Computed values

CTe2 (space group Pa-3, #205), under 3 GPa pressure
functional: PET-OMat-S+D3(BJ) (machine-learned potential)
volume: 27.3 Å³ per atom

BV (space group I41/amd, #141)
functional: r2SCAN meta-GGA
formation energy: -0.91 eV per atom
experiment: BV (Cmcm): formation enthalpy = -138.49 kJ/mol (298 K)

InS2Y (space group R-3m, #166)
functional: TM
mean electron effective mass: 1.03 electron masses

Al3As2Bi2Ga (space group P3m1, #156), in the GaAl3As2Sb2 lattice
functional: DFT-LDA
density of states within about 0.2 eV of the Fermi level: 0.058 states/eV per atom

BaBiCuSe3 (space group P21/m, #11)
functional: PET-MAD-S 1.6 (machine-learned potential)
remark: without LO-TO splitting
highest zone-center phonon frequency: 179 cm⁻¹

O3Sb2 (space group P21/c, #14), (010) biaxial strain, ε = -2.4%
functional: TASK
theoretical band gap: 3.38 eV
experiment: unstrained O3Sb2 (phase not stated): band gap = 4.2 eV

Ba3Ca (space group Fm-3m, #225)
functional: PET-OMAD-S (machine-learned potential)
formation energy: 0.01 eV per atom

O4VZn2 (space group Fd-3m, #227)
functional: AM05
largest spin moment on one atom: 0.969 μB

NiCuAl2 (space group Fm-3m)
functional: DFT (PBEsol)
density of states within about 0.2 eV of the Fermi level: 0.228 states/eV per atom
mean Fermi velocity: 10.22 10⁵ m/s
shear modulus (Hill average): 66.58 GPa
Young's modulus (Hill average): 174.7 GPa
elastic constant C11: 192.2 GPa
elastic constant C12: 136.2 GPa

BaLaO6SrTa (space group Cm, #8)
functional: optB88-vdW
volume: 15.9 Å³ per atom

O2Ti (space group Fd-3m, #227)
functional: G0W0+BSE
binding energy of the lowest direct exciton: 1.030 eV
energy of the lowest bright exciton: 4.731 eV
refractive index at 589 nm with excitons: 1.833
experiment: O2Ti (P42/mnm): exciton binding = 0.004 eV (by wavelength-modulated optical absorption, on a single crystal); O2Ti (phase not stated): refractive index = 2.7 (at 632 nm, 298 K)

C2Ge5Si (space group R3m, #160)
functional: SG4
theoretical band gap: 0.00 eV

PtSe2Te2Zr (space group P3m1, #156)
functional: r2SCAN meta-GGA
density of states within about 0.2 eV of the Fermi level: 0.161 states/eV per atom

K2S3SeTa2 (space group P3m1, #156)
functional: SCAN+rVV10
volume: 20.2 Å³ per atom

AuIn3Sb2Te2 (space group P-4m2, #115)
functional: optB88-vdW
elastic constant C44: 18.64 GPa
Poisson's ratio (Hill average): 0.339
longitudinal speed of sound in a polycrystal: 3.114 km/s
transverse speed of sound in a polycrystal: 1.537 km/s
elastic Debye temperature: 155.3 K

Pt3Sb (space group P63/mmc, #194)
functional: MS-B86bl
volume: 16.5 Å³ per atom

BiInO3 (space group Pna21), +0.5% biaxial strain in the (010) plane
functional: r2SCAN meta-GGA
energy relative to the unstrained cell: 0.381 meV/atom
mean in-plane stress, positive in tension: 0.866 GPa

Nb3Ta (space group Cmcm, #63)
functional: r2SCAN meta-GGA
volume: 18.0 Å³ per atom

GaScIn2N4 (space group Cm)
functional: r2SCAN meta-GGA
remark: without LO-TO splitting
highest zone-center phonon frequency: 620 cm⁻¹

CoNi7 (space group Fm-3m, #225), in the CoIr7 lattice
functional: r2SCAN meta-GGA
remark: without LO-TO splitting
highest zone-center phonon frequency: 153 cm⁻¹

Al3As2GaP2 (space group Pmm2, #25)
functional: HSE06 hybrid DFT
theoretical band gap: 2.11 eV

Ge5Pb2Sn (space group Cmm2, #35)
functional: LAK
remark: doubtful: it includes the strain energy of another functional's geometry
formation energy: 0.19 eV per atom

BeZnSi2P4 (space group I-4)
functional: mBJ
hole mass (harmonic mean over directions): 0.365 m_e

AuPdTi6 (space group Pm-3, #200)
functional: HSE06 hybrid DFT
volume: 16.1 Å³ per atom